DFT results

Crystal	Symmetry	Theory	Remark	Cell volume per atom [Å^3/atom]	observed
Cr2GeC MAX phase	P6_3/mmc, no. 194	RPBE	-	11.6	-
OsO4	C2/c, no. 15	r²SCAN+D4	-	15.4	OsO4 (C2): volume 16.43 Å³/atom (diffraction)
C15 LaPt2	Fd-3m	BEEF-vdW	-	20.7	volume 19.58 Å³/atom (diffraction)
ilmenite (FeTiO3)	-	B3LYP	-	10.8	volume 10.53 Å³/atom (diffraction)
Ruddlesden-Popper Sr2TiO4	I4/mmm, no. 139	rVV10	-	14.0	volume 13.58 Å³/atom (diffraction)
Ti4Ni2O	Fd-3m	optB86b-vdW	-	12.7	volume 12.98 Å³/atom (diffraction)
NdVO4	I4_1/amd, no. 141	rev-vdW-DF2	-	14.6	volume 14.39 Å³/atom (diffraction)
lorandite (TlAsS2)	-	vdW-DF2	-	30.7	volume 25.65 Å³/atom (diffraction)
helvite (Be3Mn4Si3O12S)	-	revPBE+D3	D3 may have made this false	12.2	volume 12.14 Å³/atom (diffraction)
Li2In2SiS6	Cc, no. 9	SCAN	-	22.2	volume 21.87 Å³/atom (296 K, diffraction)
zincblende InP	-	BEEF-vdW	-	26.7	volume 25.41 Å³/atom (diffraction)
BaGa4Se7	Pc, no. 7	DFT (r2SCAN)	-	26.9	volume 26.01 Å³/atom (93 K, diffraction)
cubic KMnF3	-	DFT (PBEsol)	-	14.4	volume 14.70 Å³/atom (298 K, diffraction)
La4FeSb2Se10	Pbcm	r²SCAN+D4	-	25.4	volume 25.19 Å³/atom (293 K, diffraction)
berthierite (FeSb2S4)	Pnma	r²SCANh	-	22.8	volume 21.77 Å³/atom (diffraction)
L21 Ni2ZrAl	-	LAK	-	14.7	-
B2 TmCd	-	LAK	-	26.2	volume 24.21 Å³/atom (diffraction)
K2EuGeSe5	P21/c	revPBE+D3	-	27.8	volume 29.22 Å³/atom (167 K, diffraction)
HoNiSb	F-43m, no. 216	DFT (PBE)	-	21.2	volume 20.46 Å³/atom (diffraction)
TbScO3	Pnma, no. 62	vdW-DF3-opt2	-	12.3	volume 12.39 Å³/atom (diffraction)
HoIr	Pm-3m, no. 221	revPBE	-	20.2	volume 19.36 Å³/atom (diffraction)
CdCr2Se4 spinel	-	DFT-LDA	-	21.0	volume 22.07 Å³/atom (diffraction)
orthorhombic ZnSb	-	DFT (PBE)	-	25.2	volume 24.41 Å³/atom (diffraction)
magnesiochromite (MgCr2O4)	-	optB86b-vdW	-	10.4	volume 10.33 Å³/atom (diffraction)